Within GGA-PBEsol, Heusler TiFe$_2$Sn (-1.5% equibiaxial strain in (001)) is found to have a density of 8.902 g/cc, a ⟨d$_{NN}$⟩ of 2.564 Å, a shortest Sn–X distance (X in the first shell) of 2.564 Å, a first-shell Sn bond distance (max.) of 2.564 Å and a strain perpendicular to the (001) plane of 1.153 %.

Tl$_2$PBr (P4/mmm) was studied in GGA-PBEsol, where its density equals 8.640 g/cc, its ⟨d$_{NN}$⟩ equals 3.197 Å, its unit-cell parameter a equals 5.397 Å, its cell parameter along the c axis equals 3.429 Å and its ⟨d⟩ from the Tl site to its 8 NNs equals 3.197 Å.

AlB2-type MgB$_2$ was studied in GGA-PBE, where its density equals 2.643 g/cc, its ⟨d$_{NN}$⟩ equals 2.018 Å, its unit-cell parameter a equals 3.077 Å, its cell parameter along the c axis equals 3.520 Å and its ⟨d⟩ from the Mg site to its 12 NNs equals 2.501 Å. When it is measured, the density is 2.57 g/cm³ and a = 3.086, c = 3.521 Å (hexagonal, P6/mmm, powder, 300 K, diffraction).

ZrNb$_3$Si$_2$Ge$_2$ (Pmm2) was studied in GGA-PBEsol, where its density equals 7.190 g/cc, its ⟨d$_{NN}$⟩ equals 2.632 Å, its unit-cell parameter a equals 3.607 Å, its lattice parameter b equals 7.689 Å, its cell parameter along the c axis equals 4.758 Å and its ⟨d⟩ from the Nb site to its 12 NNs equals 2.892 Å.

rock-salt HfC (Fm$\bar{3}$m) (-3% equibiaxial strain in (110)) was studied in GGA-PBE, where its density equals 13.10 g/cc, its ⟨d$_{NN}$⟩ equals 2.259 Å, its shortest Hf–X distance (X in the first shell) equals 2.259 Å, its first-shell Hf bond distance (max.) equals 2.313 Å and its strain perpendicular to the (110) plane equals 1.617 %. Experimentally, unstrained HfC (Fm-3m) has a density of 12.7 g/cm³ (ceramic, 298 K).

Within GGA-PBEsol, K$_3$MoBr$_6$ (Fm$\bar{3}$m) is found to have a density of 3.304 g/cc, a ⟨d$_{NN}$⟩ of 2.885 Å, a unit-cell parameter a of 11.17 Å and a first-shell ⟨d⟩ at the Br site of 2.560 Å.

Within GGA-PBE, ordered Mg$_{0.4}$Cd$_{0.6}$Se$_{0.2}$Te$_{0.8}$ (R3m) is found to have a density of 4.747 g/cc, a ⟨d$_{NN}$⟩ of 2.772 Å, a unit-cell parameter a of 4.594 Å, a cell parameter along the c axis of 56.00 Å and a ⟨d⟩ from the Cd site to its 4 NNs of 2.828 Å.

ZnSnN$_2$ (P$\bar{6}$m2) was studied in PBE+D3(BJ), where its density equals 5.916 g/cc, its ⟨d$_{NN}$⟩ equals 1.994 Å, its unit-cell parameter a equals 3.454 Å, its cell parameter along the c axis equals 5.762 Å and its ⟨d⟩ from the Sn site to its 3 NNs equals 1.994 Å.

CoGe$_2$ (P$\bar{3}$m1) was studied in GGA-PBE, where its density equals 7.594 g/cc, its ⟨d$_{NN}$⟩ equals 2.422 Å, its unit-cell parameter a equals 3.032 Å, its cell parameter along the c axis equals 5.609 Å and its ⟨d⟩ from the Ge site to its 3 NNs equals 2.422 Å. Experiment gives CoGe2 (face-centered orthorhombic) a density of 7.5 g/cm³.

ZnSiAs$_2$ (R3m) was studied in GGA-PBE, where its density equals 4.480 g/cc, its ⟨d$_{NN}$⟩ equals 2.384 Å, its unit-cell parameter a equals 4.004 Å, its cell parameter along the c axis equals 19.49 Å and its ⟨d⟩ from the As site to its 4 NNs equals 2.451 Å. Experimentally, ZnSiAs2 (I-42d) has a density of 4.69 g/cm³ (298 K, pycnometry).

Within GGA-PBE, rock-salt GaAs (Fm$\bar{3}$m) is found to have a density of 6.125 g/cc, a ⟨d$_{NN}$⟩ of 2.696 Å, a unit-cell parameter a of 5.393 Å and a ⟨d⟩ from the Ga site to its 6 NNs of 2.696 Å. When GaAs (F-43m) is measured, the density is 5.32 g/cm³ (semi-insulating).

Within GGA-PBE, In$_6$AlN$_7$ (C2/m) is found to have a density of 7.763 g/cc, a ⟨d$_{NN}$⟩ of 2.230 Å, a unit-cell parameter a of 10.34 Å, a lattice parameter b of 4.642 Å, a cell parameter along the c axis of 7.325 Å and a conventional unit-cell parameter β of 98.16 deg.